DFT results

crystal  symmetry  system  theory  cell volume per atom [Å³/atom]  measured
CrH3  Pm-3m  -  rMS-RPBEl  5.3  -
Mo3S2Se4  Cm, monoclinic  biaxially strained by +0.75% in the (001) plane  rev-vdW-DF2  19.8  -
rammelsbergite (NiAs2)  Pnnm, orthorhombic  biaxially strained by +1.5% in the (001) plane  PET-OMat-S (machine-learned potential)  16.7  unstrained NiAs2 (Pnnm): volume = 16.29 Å³/atom (diffraction)
TiZrSr2O6  P21/c, monoclinic  -  PBEsol  12.7  -
CsGeSbBr6  P312, trigonal  -  HSE06  41.9  -
Ga2Al4AsBi5  P3m1  +1% biaxial strain in the (11-20) plane  r2SCAN  30.9  -
LaSiO  C2/m, monoclinic  -  r2SCAN  20.2  -
AlBaBO3F2  P63/m, hexagonal  at 4 GPa  r2SCAN  11.5  AlBaBO3F2 (P63/m) at ambient pressure: volume = 12.12 Å³/atom (diffraction)
MoPO5  C2/c  at 2 GPa  r2SCAN  11.9  MoPO5 (Cc) at ambient pressure: volume = 12.23 Å³/atom (300 K, diffraction)
Al7Pt2Eu3  R-3m, rhombohedral  -  PBE+U  20.9  -
Ca2Ti2As2OCl2  I4/mmm  -  PBEsol  18.6  -
cubic GaN  -  ε_[110] = +0.8%, uniaxial  HSE06  11.4  unstrained GaN (P63mc): volume = 11.52 Å³/atom (diffraction)